Q: What does r²SCAN give for In4GaAs2N3 [C2/m]?
A: The V/N is 16.6 Å3/atom.

Task: estimate the MACE-MPA-0 (machine-learned potential) result for alpha-RhBi2.
Answer: V/N 25.4 Å3/atom
As measured, it has a volume of 24.14 Å³/atom (diffraction).

Q: What does r²SCAN give for PdCrO4 [I41md, No. 109]?
A: The V/N is 10.0 Å3/atom.

Task: estimate the LDA result for HfAg4 [I4/mmm].
Answer: V/N 17.0 Å3/atom

Q: What does r²SCAN give for Ga3NAsSb [Cm]?
A: The V/N is 20.0 Å3/atom.

Q: What does PBEsol give for AuCu2Zn [Pmmm]?
A: The V/N is 13.3 Å3/atom.

Q: What does PET-OMAD-S (machine-learned potential) give for Sc4Hf4Bi3As [I4mm]?
A: The V/N is 22.4 Å3/atom.

Q: What does PBEsol give for Tl7InTe4 [P3m1]?
A: The V/N is 33.1 Å3/atom.

Task: estimate the PBEsol result for BaCu2O2 [I41/amd].
Answer: V/N 16.2 Å3/atom
In experiments on BaCu2O2 (I41/amd), the volume is 16.48 Å³/atom (diffraction).

Task: estimate the SevenNet-l3i5 (machine-learned potential) result for K2SCl4Br2 [I4/m].
Answer: V/N 29.5 Å3/atom

Q: What does r²SCAN give for Sr3Zn6Ga3PbGe2 [Fmm2, No. 42]?
A: The V/N is 21.1 Å3/atom.

Task: estimate the PET-OMat-S (machine-learned potential) result for Pt5Ni [P-62m, No. 189].
Answer: V/N 15.0 Å3/atom